With r²SCAN, we obtain for marshite (CuI) a longitudinal elastic wave velocity of 3.35 km s⁻¹, a speed of sound (shear) of 1.65 km s⁻¹ and a Θ_D of 181 K. Measurements on CuI (F-43m) find a longitudinal speed of sound of 2.797 km/s (zincblende, single crystal, 300 K, Hill average of single-crystal constants, ultrasonic pulse) and a Debye temperature of 181 K (zincblende).
With revPBE, we obtain for colquiriite-type LiSrAlF6 a lattice parameter along the a axis of 5.243 Å and a length of lattice vector c of 10.453 Å. In experiments on LiSrAlF6 (P-31c), a = 5.084, c = 10.21 Å (LiCaAlF6 type).
With HSEsol, we obtain for FeGa3 in P42/mnm a volume of 15.0 A^3/atom. Measurements on FeGa3 (P42/mnm) find a volume of 16.07 Å³/atom (diffraction).
Calculations on ilmenite-type NiTiO3 with optB86b-vdW yield a lattice parameter along the a axis of 5.034 Å and a length of lattice vector c of 13.659 Å. Experiment gives it a = 5.039, c = 13.811 Å (ilmenite type).
With PBE0, we obtain for BiPS4 in Ibca a lattice parameter along the a axis of 11.224 Å, a b-axis length of 10.711 Å and a length of lattice vector c of 20.059 Å. Measurements on it find a = 10.601, b = 11.112, c = 19.661 Å (diffraction, on the paper's own axes).
With GGA-PBEsol, we obtain for tetradymite-type Sb2Te2Se a volume of 29.8 A^3/atom. Experiment gives it a volume of 30.32 Å³/atom (302 K, diffraction).
Calculations on orthorhombic Ba3Er2P4S16 in Pbcn with B3LYP yield a lattice parameter along the a axis of 19.751 Å, a b-axis length of 10.566 Å and a length of lattice vector c of 12.917 Å. As measured, Ba3Er2P4S16 (Pbcn) has a = 19.078, b = 10.241, c = 12.568 Å (293 K, diffraction, on the paper's own axes).
With PBE0, we obtain for C15 ZrMo2 in Fd-3m a lattice parameter along the a axis of 7.564 Å. Experimentally, it has a = 7.59 Å (C15 Laves, polycrystal).
Calculations on monoclinic BaNd2Ti3O10 in P21/m with HSEsol (remark: it relaxed far from the starting structure) yield a volume of 12.7 A^3/atom. When it is measured, the volume is 12.99 Å³/atom (diffraction).
Calculations on tetragonal Na3MoO4Cl in P4/nmm with HSE yield an enthalpy of formation of -2.05 eV atom⁻¹.
Calculations on cubic CoSe2 in Pa-3 with r²SCAN yield a total magnetic moment per atom of 0.33 μB per atom.
Calculations on antifluorite K2O with BEEF-vdW yield a lattice parameter along the a axis of 6.551 Å. Experimentally, K2O (Fm-3m) has a = 6.44 Å (fluorite, X-ray diffraction).
Calculations on pseudo-hollandite TlCr5Se8 with B3LYP yield a calculated band gap of 1.38 eV.
Calculations on CdIn2S4 in Fd-3m with SCAN yield a lattice parameter along the a axis of 10.890 Å. In the lab, it shows a = 10.819 Å (spinel).
With PBE+D3, we obtain for KH3Se2O6 in Pbcn a volume of 13.3 A^3/atom.
With HSE06+D3, we obtain for monoclinic Na2Ti3O7 in P21/m (remark: the highest of several in any direction) a LO phonon frequency at Γ of 1007 cm⁻¹.
Calculations on orthorhombic Mg10Si3O14(OH)4 in Pnn2 with rVV10 yield a calculated band gap of 4.86 eV.
With r²SCAN, we obtain for MgTa2O6 in P42/mnm a static dielectric constant ε_0 of 29.3. As measured, it has a static permittivity of 30.3 (ceramic, at microwave frequency).
With revPBE+D3, we obtain for CsCl-type TmCd in Pm-3m a volume of 24.0 A^3/atom. Experiment gives it a volume of 24.21 Å³/atom (diffraction).
With B3LYP, we obtain for ZnSO4·7H2O in P212121 an enthalpy of formation of -1.13 eV atom⁻¹. Experimentally, ZnSO4·7H2O (P212121) has a formation enthalpy of -3078.5 kJ/mol for ZnSO4(H2O)7 (goslarite, 298 K).
With revPBE, under hydrostatic pressure, we obtain for chalcopyrite ZnGeP2 in I-42d a compression modulus of 70 GPa. Experimentally, it has a bulk modulus of 79 GPa (energy-dispersive x-ray diffraction in a diamond anvil cell).
With rev-vdW-DF2, we obtain for LiNiPO4 in Pnma a calculated lowest direct bandgap of 1.38 eV. Measurements on it find an optical gap of 5.1 eV (powder, main absorption edge in diffuse reflectance).
Calculations on calcite-type FeBO3 in R-3c with PBE+D3 (remark: D3 may have made this false; in its own antiferromagnetic order) yield a total magnetic moment per atom of 0.00 μB per atom.
Calculations on alpha-GaF3 with optB88-vdW yield a volume of 11.6 A^3/atom. In the lab, GaF3 (R-3c) shows a volume of 11.77 Å³/atom (293 K, diffraction).
With HSE, we obtain for orthopyroxene-type MnGeO3 a Θ_D of 437 K. In experiments on it, the Debye temperature is 230 K (orthopyroxene (enstatite type), calorimetric, from heat capacity between 15.6 and 29 K).
With rVV10, we obtain for hexagonal WB4 in P63/mmc a single-crystal elastic constant C33 of 958 GPa, a single-crystal elastic constant C44 of 142 GPa and a single-crystal elastic constant C66 of 220 GPa.
With BEEF-vdW, Reuss's bound, as under hydrostatic pressure, we obtain for monoclinic MnSiO3 in P21/c a compression modulus of 60 GPa. In experiments on it, the bulk modulus is 102 GPa (clinopyroxene P21/c).
With r²SCAN, we obtain for CsCl-type CoAl a volume of 11.3 A^3/atom.
Calculations on rock-salt TaC in Fm-3m with HSEsol yield a shear modulus of a randomly oriented polycrystal of 256 GPa, an orientation-averaged Young's modulus of 623 GPa, an isotropic Poisson's ratio of 0.217, a single-crystal elastic constant C11 of 839 GPa, a single-crystal elastic constant C12 of 131 GPa and a single-crystal elastic constant C13 of 131 GPa. When it is measured, the shear modulus is 221 GPa, the Young's modulus is 560 GPa, the Poisson's ratio is 0.24 (experiment of Brown et al. 1966), the C11 is 550 GPa (B1, single crystal, neutron data) and the C12 is 150 GPa (B1, single crystal, neutron data).
With LC-ωPBE, we obtain for Tl4Nb2S11 in P-1 (on the r2SCAN+rVV10 structure) a calculated lowest direct bandgap of 6.46 eV.
Calculations on jamesonite (Pb4FeSb6S14) with r²SCAN (remark: in its own antiferromagnetic order) yield a total magnetic moment per atom of 0.00 μB per atom.
Calculations on orthorhombic LaRhO3 in Pnma with LAK yield an enthalpy of formation of -2.48 eV atom⁻¹.